Calculated properties

When PbMgSe2 (P-6m2, #187) is calculated with PBE+D3(BJ), the calculated density is 4.949 g/cm^3, the average nearest-neighbour interatomic distance is 2.649 angstrom, the length of lattice vector a is 4.243 angstrom, the c is 16.76 angstrom and the average of the 3 shortest interatomic distances from the Mg site is 2.487 angstrom.

We ran GGA-PBE on R8 Si (R-3, #148) and found that its calculated density is 2.561 g/cm^3, its average nearest-neighbour interatomic distance is 2.367 angstrom, its length of lattice vector a is 9.441 angstrom, its c is 5.662 angstrom and its minimum distance from Si to any other atom is 2.363 angstrom. Experimentally, Si (diamond, Fd-3m) has a density of 2.32 g/cm³ (295 K).

We ran GGA-PBEsol on Cu3AsSe3S (R3m, #160) and found that its calculated density is 5.861 g/cm^3, its average nearest-neighbour interatomic distance is 2.353 angstrom, its length of lattice vector a is 7.631 angstrom, its c is 9.010 angstrom and its average of the 4 shortest interatomic distances from the As site is 2.394 angstrom.

We ran DFT-LDA on TiN and found that its calculated density is 5.650 g/cm^3, its average nearest-neighbour interatomic distance is 2.087 angstrom, its length of lattice vector a is 4.174 angstrom and its average of the 6 shortest interatomic distances from the Ti site is 2.087 angstrom. As measured, it has a density of 5.29 g/cm³ and a = 4.246 Å (298 K, powder XRD).

When L12 FeNi3 (Pm-3m, #221) (+1.5% uniaxial strain along [001]) is calculated with GGA-PBEsol, the calculated density is 9.039 g/cm^3, the average nearest-neighbour interatomic distance is 2.453 angstrom, the minimum distance from Fe to its nearest neighbors is 2.453 angstrom, the maximum first-shell Fe–neighbour separation r_max is 2.478 angstrom and the average transverse strain is -0.514 %.

We ran GGA-PBEsol on LiGaO2 (P41212, #92) and found that its calculated density is 4.022 g/cm^3, its average nearest-neighbour interatomic distance is 1.863 angstrom, its length of lattice vector a is 5.301 angstrom, its c is 6.386 angstrom and its average of the 4 shortest interatomic distances from the Ga site is 1.852 angstrom. Experimentally, LiGaO2 (orthorhombic, Pna21) has a density of 4.17 g/cm³ (single crystal).

When LaTaO4 (P-4m2, #115) is calculated with DFT-LDA, the calculated density is 8.845 g/cm^3, the average nearest-neighbour interatomic distance is 2.151 angstrom, the length of lattice vector a is 3.581 angstrom, the c is 5.619 angstrom and the average of the 4 shortest interatomic distances from the La site is 2.280 angstrom.

We ran GGA-PBE on MgMn2Te3 (P-3m1) and found that its calculated density is 5.741 g/cm^3, its average nearest-neighbour interatomic distance is 2.910 angstrom, its length of lattice vector a is 4.165 angstrom, its c is 19.91 angstrom and its average of the 8 shortest interatomic distances from the Mg site is 3.074 angstrom.

When ordered Sn2.5Ge0.5C2 (R3m, #160) is calculated with r²SCAN+rVV10, the calculated density is 6.581 g/cm^3, the average nearest-neighbour interatomic distance is 2.226 angstrom, the length of lattice vector a is 3.671 angstrom, the c is 46.32 angstrom and the average distance from the Sn site to its first coordination shell is 2.219 angstrom.

We ran r2SCAN meta-GGA on ordered In0.5Ga0.5N (I-42d, #122) and found that its calculated density is 6.596 g/cm^3, its average nearest-neighbour interatomic distance is 2.011 angstrom, its length of lattice vector a is 4.777 angstrom, its c is 9.380 angstrom and its minimum distance from Ga to any other atom is 1.961 angstrom.

When ordered W0.75Mo0.25Se3 (P4mm, #99) is calculated with GGA-PBEsol, the calculated density is 5.116 g/cm^3, the average nearest-neighbour interatomic distance is 2.343 angstrom, the length of lattice vector a is 9.131 angstrom, the c is 6.211 angstrom and the average distance from the Se site to its first coordination shell is 2.406 angstrom.

We ran GGA-PBE on Ba2ScSbO6 (Fm-3m) and found that its calculated density is 6.265 g/cm^3, its average nearest-neighbour interatomic distance is 2.214 angstrom, its length of lattice vector a is 8.290 angstrom and its average of the 6 shortest interatomic distances from the Sc site is 2.123 angstrom. Experiment gives it a = 8.2 Å (powder X-ray diffraction). Experiment gives Ba2ScSbO6 (tetragonal) a density of 6.54 g/cm³.